LiZr<sub>3</sub>O<sub>6</sub> in Cm, #8 | r²SCAN | volume 13 Å^3/atom
CrNi<sub>5</sub>P in P4/mmm, #123 | MACE-MPA-0 (machine-learned potential) | volume 12 Å^3/atom
WFe<sub>3</sub>Si<sub>2</sub> in P4/mmm, #123, at 12 GPa | SCAN+rVV10 | volume 11 Å^3/atom
CaZrN2 in R-3m | r²SCAN | volume 13 Å^3/atom
PdPtCoTe6 in P312 | MACE-MPA-0 (machine-learned potential) | volume 25 Å^3/atom
Cd<sub>3</sub>PbTe<sub>4</sub> in Pm-3m, #221 | PET-MAD-S 1.6 (machine-learned potential) | volume 30 Å^3/atom
Ni<sub>2</sub>CuPb in Pmmn, #59 | GGA-PBEsol | volume 14 Å^3/atom
PbMg<sub>4</sub>S<sub>3</sub>Se<sub>2</sub> in Imm2, #44 | GGA-PBEsol | volume 26 Å^3/atom
Ta3W2Mo4 in P-3m1 | EAM (force field) | volume 16 Å^3/atom
GaAl7P2As6 in Pm, -1% biaxial strain in the (100) plane | PET-MAD-S 1.6+D3(BJ) (machine-learned potential) | volume 22 Å^3/atom
Al<sub>5</sub>BN<sub>5</sub>P in Cm, #8 | PET-MAD-S 1.6 (machine-learned potential) | volume 11 Å^3/atom
TiSiGe in Amm2, #38, +0.75% biaxial strain in the (010) plane | HSE06 | volume 15 Å^3/atom
NbCu<sub>2</sub>CoAl<sub>2</sub> in Pmma, #51, +1% uniaxial strain along [010] | HSE06 | volume 13 Å^3/atom
TiPd<sub>2</sub> in I4/mmm, #139, +3% uniaxial strain along [100] | r²SCAN | volume 15 Å^3/atom
La<sub>6</sub>CuAuAl<sub>6</sub>Si<sub>4</sub> in P-62m, #189 | GGA-PBEsol | volume 22 Å^3/atom
Ti2MoGe6 in C222, +1% biaxial strain in the (001) plane | GGA-PBEsol | volume 15 Å^3/atom
TiNbInC in P-3m1, #164 | OFR2 | volume 15 Å^3/atom
ZnBiAsO<sub>5</sub> in P-1, #2 | GGA-PBEsol | volume 13 Å^3/atom
InAl<sub>3</sub>As<sub>4</sub> in Fmm2, #42 | r²SCAN | volume 24 Å^3/atom
Mn<sub>5</sub>B<sub>3</sub> in I4/mcm, #140 | r²SCAN | volume 9 Å^3/atom
Sn<sub>5</sub>S<sub>7</sub> in P-3m1, #164 | r2SCAN+rVV10 | volume 23 Å^3/atom
Ni2CuIn5 in Imm2, at 12 GPa | HSE06 | volume 17 Å^3/atom
O in Cmme | r2SCAN+D3(BJ) | volume 12 Å^3/atom
Ba<sub>3</sub>SiS in Imma, #74 | MACE-MPA-0+D3(BJ) (machine-learned potential) | volume 39 Å^3/atom
SrCaCo<sub>4</sub>As<sub>4</sub> in I422, #97 | GGA-PBEsol | volume 16 Å^3/atom
BaCuAg<sub>2</sub>In in I4mm, #107, -1.5% uniaxial strain along [001] | r²SCAN | volume 24 Å^3/atom
AlGeNO<sub>2</sub> in Imma, #74 | SevenNet-l3i5+D3(BJ) (machine-learned potential) | volume 9 Å^3/atom
YbPt<sub>5</sub> in Cm, #8, -1% biaxial strain in the (001) plane | GGA-PBEsol | volume 17 Å^3/atom
NbRhPtPd in P4mm, #99 | GGA-PBEsol | volume 15 Å^3/atom
Sc<sub>4</sub>C<sub>3</sub> in I-43d, #220, -2.4% biaxial strain in the (110) plane | SevenNet-l3i5 (machine-learned potential) | volume 13 Å^3/atom
hcp palladium in P6<sub>3</sub>/mmc, #194 | r²SCAN | volume 15 Å^3/atom [expt.: Pd (Fm-3m): volume 14.71 Å³/atom (diffraction)]
La<sub>2</sub>Cu<sub>2</sub>PbSn in P-6m2, #187, +0.8% biaxial strain in the (0001) plane | PET-OMAD-S (machine-learned potential) (remark: doubtful: it relaxed to a cell whose proportions differ from the given one's by over 8%) | volume 24 Å^3/atom